Simulation summary

When Pd6Au3Ga (space group P21/m) is calculated with DFT (r2SCAN), the calculated band-gap energy is 0.0 eV.
We ran DFT (r2SCAN) on MoLa₂Te₃O₁₂ (space group Pnma) and found that its calculated band-gap energy is 4.0 eV.
We ran hybrid DFT (HSE06) on AuYSrTe₃ (space group Cmcm) and found that its calculated band-gap energy is 1.2 eV.
When Sr2FeO3I (space group P4/nmm) is calculated with hybrid DFT (HSE06), the calculated band-gap energy is 3.3 eV.
We ran DFT (r2SCAN) on Ga₉MgY₂ (space group P4/mmm) and found that its calculated band-gap energy is 0.0 eV.
We ran hybrid DFT (HSE06) on SnPdCu₂Se₄ (space group I4̄2m) and found that its calculated band-gap energy is 0.0 eV.
When OsC₄O₄Cl₂ (space group P4₂/mnm) is calculated with hybrid DFT (HSE06), the calculated band-gap energy is 3.7 eV.
When C₁₄H₁₈N₄Se₂ (space group P1̄) is calculated with hybrid DFT (HSE06), the calculated band-gap energy is 3.5 eV.
When VSnCs₂Cl₆ (space group Fm3̄m) is calculated with hybrid DFT (HSE06), the calculated band-gap energy is 3.5 eV.
We ran r2SCAN+U on InCeSrBr₆ (space group P3̄1c) and found that its calculated band-gap energy is 2.1 eV.
When Cu₂KIBr₂ (space group P2₁/m) is calculated with hybrid DFT (HSE06), the calculated band-gap energy is 3.3 eV.
We ran hybrid DFT (HSE06) on AgKBr₄ (space group C2/c) and found that its calculated band-gap energy is 1.4 eV.
We ran hybrid DFT (HSE06) on Ir₃RhCa₂Sb₄ (space group P4̄m2) and found that its calculated band-gap energy is 0.0 eV.
We ran DFT (r2SCAN) on La2In (space group Cmcm) and found that its calculated band-gap energy is 0.0 eV.
We ran hybrid DFT (HSE06) on Cm₂GeMoO₈ (space group I4̄) and found that its calculated band-gap energy is 3.7 eV.
When C16H14N2O5 (space group P-1) is calculated with hybrid DFT (HSE06), the calculated band-gap energy is 1.7 eV.
We ran r2SCAN+rVV10 on Y₂LaSb (space group Cmcm) and found that its calculated band-gap energy is 0.0 eV.
We ran hybrid DFT (HSE06) on HgMgSe₂ (space group Pmn2₁) and found that its calculated band-gap energy is 1.3 eV.
We ran hybrid DFT (HSE06) on In₅S₄ (space group Pa3̄) and found that its calculated band-gap energy is 0.6 eV.
We ran DFT (r2SCAN) on CdRb₂CsF₅ (space group Immm) and found that its calculated band-gap energy is 5.0 eV.
When CoAgSe₂ (space group R3̄m) is calculated with DFT (r2SCAN), the calculated band-gap energy is 0.1 eV.
Measurements on SnCaO3 (R-3) find a band gap of 4.4 eV (powder, optical absorption). When ilmenite-type SnCaO₃ is calculated with GW (G₀W₀@r2SCAN), the calculated band-gap energy is 5.5 eV.
When RhCuTlBr₆ (space group C2) is calculated with r2SCAN+rVV10, the calculated band-gap energy is 0.3 eV.
When Ba2UAs3 (space group C2/m) is calculated with hybrid DFT (HSE06), the calculated band-gap energy is 0.9 eV.